[DFT-r2SCAN] zavaritskite (BiOF): distance to the next valence band = 0.79 eV
[r2SCAN+rVV10] Ag2AuTe5 (C2/m): energy of formation = 0.0 eV per atom
[DFT-r2SCAN] tetragonal Ti2AuSn (P4/mmm): nearest neighbours (Au–Sn) = 2.91 Å, nearest neighbours (Ti–Ti) = 2.91 Å
[DFT-r2SCAN] tetragonal La5ScMg2 (I4/mmm): log moment slope with log volume = 6.95, hydrostatic bulk modulus = 31.5 GPa
[DFT-r2SCAN] rhombohedral La2AgZn16 (R3m): interband ε2 (0.5 eV) = 109, interband ε2 (0.75 eV) = 59, interband ε2 (1 eV) = 45, interband ε2 (1.25 eV) = 39, interband ε2 (1.5 eV) = 35, interband ε2 (2 eV) = 31
[DFT-r2SCAN] cubic Sc3CBi (Pm-3m): calculated band gap = 0.0 eV
[r2SCAN+U shifted to the HSE06 gap] triclinic Mn3Fe2Cr(PO4)6 (P1): calculated onset above band gap = 0.99 eV, onset of direct absorption at 10 per μm = 2.97 eV, direct absorption at 589 nm = 0.65 per μm, efficiency of an ideal solar cell 0.5 μm thick by direct absorption = 8.7 %
[r2SCAN+U] triclinic Sr3Co2RuO9 (P1): volume = 12 Å³ per atom
[DFT-r2SCAN] Cs2LiCu3F12 (R-3m): mean Bader basin volume (Cs) = 35.5 Å³, mean Bader basin volume (Li) = 3.0 Å³, mean Bader basin volume (Cu) = 7.0 Å³, mean Bader basin volume (F) = 13.7 Å³
[r2SCAN+U] trigonal FePtGaO6 (P-31c): volume = 10 Å³ per atom
[DFT-r2SCAN] monoclinic BaAcMnN4 (P2_1/m): energy of formation = -0.9 eV per atom
[DFT-r2SCAN] Mg16Al13 (Cm) (remark: metallic, and in good metals electrons carry most of the heat): bulk over shear modulus = 2.05, longitudinal sound speed = 6.45 km/s, transverse sound speed = 3.51 km/s, mean sound speed = 3.91 km/s, Debye temperature = 433 K, minimum lattice thermal conductivity = 1.0 W/(m K)
[DFT-r2SCAN] orthorhombic BaGa2Sn4 (Cmmm): permittivity at 633 nm (ε1) = -13, permittivity at 633 nm (ε2) = 19
[r2SCAN+rVV10] rhombohedral NaMg4Bi3 (R-3m): nearest neighbours (Mg–Bi) = 2.82 Å, nearest neighbours (Na–Bi) = 3.34 Å
[r2SCAN+rVV10] SrRhBi2 (Cmcm): states at Fermi level with spin-orbit coupling = 0.40 per eV per atom
[DFT-r2SCAN] tetragonal La2MgMnC (P4/mmm): nearest neighbours (Mn–C) = 1.95 Å, nearest neighbours (La–C) = 2.76 Å, nearest neighbours (La–Mg) = 3.38 Å
[GW (G0W0@r2SCAN)] defect chalcopyrite ZnAl2Se4: calculated band gap = 3.9 eV [lab value: band gap = 3.52 eV (13 K, optical energy gap)]
[r2SCAN+rVV10] monoclinic BaZrI6 (C2/m): energy above hull = 72 meV/atom, cohesive energy = 3.49 eV/atom, density = 4.62 g/cm³, formation energy with spin-orbit coupling = -1.360 eV/atom
[DFT-r2SCAN] orthorhombic Co2P (Pnma): permittivity at 633 nm (ε1) = 7.5, permittivity at 633 nm (ε2) = 22
[DFT-r2SCAN] tetragonal CsLiMnS2 (I-4m2): field gradient Vzz (Cs) = -3.90 ×10²¹ V/m², field gradient's asymmetry (Cs) = 0.00, quadrupole coupling size (Cs) = 0.324 MHz, highest NQR line (Cs) = 0.069 MHz, field gradient Vzz (Li) = 0.019 ×10²¹ V/m², field gradient's asymmetry (Li) = 0.01
[r2SCAN+U] Sr3HfV2O9 (C2): volume = 12 Å³ per atom
[r2SCAN+rVV10] K3MgBr6 (Cmc21): calculated band gap = 0.0 eV
[DFT-r2SCAN] orthorhombic La2YbH8 (Immm): magnetisation = 0.010 T, spin polarisation at Fermi level = -76 %
[DFT-r2SCAN] tetragonal WMoCr2 (P4/mmm): elastic constant (C11) = 498 GPa, elastic constant (C12) = 146 GPa, elastic constant (C13) = 146 GPa, elastic constant (C33) = 498 GPa, elastic constant (C44) = 109 GPa, elastic constant (C66) = 109 GPa